WC run on Al3BP2As2 (#25), tin incorporated on the aluminum sublattice (next to 4 As), substitution level 1/12 finished: theoretical widest band gap in the vicinity of the Fermi level = 0.707 eV, theoretical HOMO-LUMO gap = 0.000 eV
DD-r2SCANH run on Mg2HgZn3S6 (Cm), neutral S vacancy (next to 1 Hg, 2 Mg and 1 Zn), 36-atom cell finished: theoretical widest band gap in the vicinity of the Fermi level = 3.687 eV, theoretical HOMO-LUMO gap = 3.687 eV
r2SCAN run on Ni2Mo3O8 (P63mc), Au substituting for Ni (6-fold site), 1 in 4 (remark: doubtful: the moment doesn't fit the electron count, so bands are partly filled on this k-mesh) finished: theoretical widest band gap in the vicinity of the Fermi level = 0.267 eV, theoretical HOMO-LUMO gap = 0.000 eV; vs observed: undoped Ni2Mo3O8 (polar hexagonal A2Mo3O8 (kamiokite type), P63mc): band gap = 1.7 eV (single crystal, optical transmittance)
GW (G0W0@r2SCAN) run on InAl3As3Sb (#156), neutral antimony on the arsenic site (next to 4 Al), 32-atom supercell finished: theoretical widest band gap in the vicinity of the Fermi level = 1.347 eV, theoretical HOMO-LUMO gap = 1.347 eV
r2SCAN run on In4Ga3AlP8 (#8) finished: theoretical widest band gap in the vicinity of the Fermi level = 1.288 eV, theoretical HOMO-LUMO gap = 1.288 eV
HSE06 run on Bi2SSe2 (#12) finished: theoretical widest band gap in the vicinity of the Fermi level = 1.015 eV, theoretical HOMO-LUMO gap = 1.015 eV
HSE06 run on Sr2CaPbSe4 (#10) finished: theoretical widest band gap in the vicinity of the Fermi level = 2.887 eV, theoretical HOMO-LUMO gap = 2.887 eV
PBEsol run on In3SeF7, 2D sheet finished: theoretical widest band gap in the vicinity of the Fermi level = 3.026 eV, theoretical HOMO-LUMO gap = 3.026 eV
HSE06 run on GaAl3P2As2 (P-4m2) finished: theoretical widest band gap in the vicinity of the Fermi level = 2.187 eV, theoretical HOMO-LUMO gap = 2.187 eV
HSE06 run on MgGaAlO4 (#8), neutral magnesium on the gallium site, 28-atom supercell finished: theoretical widest band gap in the vicinity of the Fermi level = 4.926 eV, theoretical HOMO-LUMO gap = 0.227 eV, total magnetic moment per cell = 1 μB, largest local magnetic moment (spin contribution) = 0.452 μB
r2SCAN+rVV10 run on MgZnSSe (#8), aluminum incorporated on the zinc sublattice (site 1 of 3), substitution level 1/9 finished: theoretical widest band gap in the vicinity of the Fermi level = 2.660 eV, theoretical HOMO-LUMO gap = 0.000 eV
MN12-SX run on ordered Cd0.75Hg0.25Te (#25), neutral cadmium on the mercury site, 32-atom supercell finished: theoretical widest band gap in the vicinity of the Fermi level = 1.146 eV, theoretical HOMO-LUMO gap = 1.146 eV; vs observed: Cd0.75Hg0.25Te (alloy, F-43m): optical gap = 1.03 eV (film, electrodeposited, annealed at 300 C, optical absorption)
GAM run on M'-type YTaO4 finished: theoretical widest band gap in the vicinity of the Fermi level = 4.092 eV, theoretical HOMO-LUMO gap = 4.092 eV; vs observed: optical gap = 5.1 eV (at an unstated temperature, from absorption and luminescence, on a powder)
HISS run on MoCoGa (#216) finished: theoretical widest band gap in the vicinity of the Fermi level = 0.638 eV, theoretical HOMO-LUMO gap = 0.638 eV
HSE06 run on MgBeSi2As4 (#82), neutral silicon vacancy (site 2 of 2), 64-atom supercell finished: theoretical widest band gap in the vicinity of the Fermi level = 0.839 eV, total magnetic moment per cell = 2 μB, largest local magnetic moment (spin contribution) = 0.199 μB
optB88-vdW run on ScIn2Al2N5 (#8), neutral indium vacancy (site 1 of 2), 30-atom supercell finished: theoretical widest band gap in the vicinity of the Fermi level = 2.193 eV, theoretical HOMO-LUMO gap = 0.000 eV
r2SCAN run on Sr2MnS2F2 (#115), neutral strontium vacancy, 28-atom supercell finished: theoretical widest band gap in the vicinity of the Fermi level = 1.567 eV, theoretical HOMO-LUMO gap = 0.000 eV
PBEsol run on SrBi2O6 (#162), phosphorus incorporated on the oxygen sublattice, substitution level 1/18 finished: theoretical widest band gap in the vicinity of the Fermi level = 0.417 eV, theoretical HOMO-LUMO gap = 0.000 eV; vs observed: undoped SrBi2O6 (P-31m): optical gap = 1.93 eV (diffuse reflectance)
r2SCAN+D3(BJ) run on HgZnSTe (#3), arsenic incorporated on the tellurium sublattice (next to 1 Hg and 3 Zn), substitution level 1/6 finished: theoretical widest band gap in the vicinity of the Fermi level = 0.916 eV, theoretical HOMO-LUMO gap = 0.000 eV
HSE06 run on YSc2GaN4 (#6), neutral yttrium on the gallium site, 32-atom supercell finished: theoretical widest band gap in the vicinity of the Fermi level = 2.832 eV, theoretical HOMO-LUMO gap = 2.832 eV
PBEsol run on NiAs-type MgTe (P63/mmc) finished: theoretical widest band gap in the vicinity of the Fermi level = 0.842 eV, theoretical HOMO-LUMO gap = 0.842 eV; vs observed: MgTe (F-43m): band gap = 3.5 eV (quoted in the Experimental column of Table 1)
r2SCAN run on Sc2GaAlN4 (#10), zinc incorporated on the aluminum sublattice, substitution level 1/4 finished: theoretical widest band gap in the vicinity of the Fermi level = 1.721 eV, theoretical HOMO-LUMO gap = 0.000 eV
r2SCAN+D3(BJ)-ATM run on InGaP2 (P-4m2), neutral P vacancy (site 4 of 4), 32-atom cell (remark: doubtful: the cell, or its vacuum, may be too small for this result) finished: theoretical widest band gap in the vicinity of the Fermi level = 0.409 eV, theoretical HOMO-LUMO gap = 0.000 eV; vs observed: undoped InGaP2 (alloy, F-43m): band gap = 1.9 eV (295 K)
ωB97X run on Fr3Cu3As2 (#166) finished: theoretical widest band gap in the vicinity of the Fermi level = 6.143 eV, theoretical HOMO-LUMO gap = 6.143 eV